Simulation summary

TiMn (Pm-3m, #221) / r2SCAN / formation energy: -0.12 eV per atom
Sb2SeCl (R-3m, #166), temperature: 900, doping: 20 / scattering in proportion to the density of states in r2SCAN with spin-orbit coupling / Seebeck coefficient with 10²⁰ electrons per cm³ at 900 K, with scattering in proportion to the density of states: -63 μV/K / Seebeck coefficient with 10²⁰ holes per cm³ at 900 K, with scattering in proportion to the density of states: -83 μV/K
Tc2Rh (Cmcm) / time-dependent LDA / main peak of electron energy loss by TDDFT: 29.1 eV
MgNbNi2Sb2 (P-4m2, #115) / PBEsol / resistivity at 300 K: 46.4 μΩ cm
LiZrSe2 (P-3m1, #164) / r2SCAN+rVV10 / least plasma energy over polarisations: 1.79 eV / share of sunlight that a flat surface absorbs: 61 % / plasmonic quality −ε1/ε2 at 633 nm: 0.00 / reflectance at 633 nm: 23 %
Na2Cu2ZnTe3 (P63mc, #186) / r2SCAN / net magnetic moment: 0.00 μB per atom
Cs2Cu2SnS4 (Fddd, #70) / r2SCAN / density: 3.95 g/cm³ / energy above competing phases: 8 meV/atom / cohesive energy: 3.54 eV/atom
K2MnTe2 (Ibam, #72) / HSE06 / calculated band gap: 3.30 eV
ZrIBr (C2/m, #12) / r2SCAN+rVV10 / formation energy: -1.28 eV per atom
Al2Ge2Te5 (P-3m1, #164) / r2SCAN+rVV10 / density-of-states mass of the electrons: 0.65 mₑ / electron mass in the lightest direction: 0.25 mₑ / electron mass in the heaviest direction: 0.33 mₑ / electrons' distance to the next band at their edge: 0.59 eV / density-of-states mass of the holes: 2.43 mₑ / hole mass in the lightest direction: 0.47 mₑ
cadmium diphosphide (Pna21, #33) / r2SCAN / mean electron effective mass: 0.66 electron masses
lead bromide (I41/amd, #141) / r2SCAN / volume: 40.3 Å³ per atom [expt.: PbBr2 (Pnma): volume 30.34 Å³/atom (diffraction)]
LaBiAl2O6 (R3, #146) / r2SCAN / formation energy: -2.93 eV per atom
LiSi2P3 (Cc, #9) / G₀W₀@r2SCAN / calculated least direct gap by G0W0 with spin-orbit coupling: 1.74 eV / calculated excess of the least direct gap over the band gap by G0W0 with spin-orbit coupling: 0.08 eV
Li2RhSb (F-43m, #216) / PBEsol, Reuss's bound at 300 K / Reuss bulk modulus at 300 K by PBEsol: 85.8 GPa
LiBiO2 (Ibam, #72) / r2SCAN / net magnetic moment: 0.00 μB per atom
Bi8GaB23S48 (P1) / r2SCAN+rVV10 / volume: 22.0 Å³ per atom
ScAlO3 (R3m), temperature: 300 / Boltzmann equation in r2SCAN / mean lattice thermal conductivity in r2SCAN at 300 K: 21.1 W/(m K) / lattice thermal conductivity in its worst direction at 300 K by the Boltzmann equation in r2SCAN: 18.57 W/(m K) / ratio of the best direction's lattice thermal conductivity to the worst's at 300 K by the Boltzmann equation in r2SCAN: 1.21 / mean width of the phonons, as a share of their frequency, at 300 K by the Boltzmann equation in r2SCAN: 1.5 % / share of the lattice thermal conductivity that is tunnelling between modes at 300 K by the Boltzmann equation in r2SCAN: 1 %
ytterbium(II) chloride (Pnnm, #58) / r2SCAN+rVV10 / density: 5.00 g/cm³ / energy above competing phases: 23 meV/atom / cohesive energy: 4.29 eV/atom [expt.: YbCl2 (Pbca): density 5.27 g/cm³]
K3NaMo2O8 (C2/c) / r2SCAN / net magnetic moment: 0.00 μB per atom
K2CdO2 (Pbcn) / r2SCAN with independent particles and HSE06's gap / electronic permittivity by independent particles: 3.29 / Abbe number: 10.9 / spread of the onset of absorption between polarisations: 0.45 eV / limiting solar efficiency of a film 500 nm thick: 6.4 % / absorption coefficient at 589 nm: 0.00 per μm
AuTlPo (Pmma, #51) / r2SCAN+rVV10 / density: 10.92 g/cm³ / energy above competing phases: 40 meV/atom / cohesive energy: 2.97 eV/atom / states at Fermi level: 0.11 per eV per atom
RaB2S4 (I4/m, #87), temperature: 300 / Boltzmann equation in PET-MAD, on a structure that the potential relaxed and DFT didn't / share of the lattice thermal conductivity that is tunnelling between modes at 300 K by the Boltzmann equation in a learned potential: 8 % / share of the heat-carrying phonons' scattering that is by four-phonon collisions at 300 K by the Boltzmann equation in a learned potential: 18 % / free path beyond which half of the heat is carried at 300 K by the Boltzmann equation in a learned potential: 10.5 nm
ScSiB3O8 (P21/c, #14) / r2SCAN / density: 3.35 g/cm³ / energy above competing phases: 45 meV/atom / cohesive energy: 6.74 eV/atom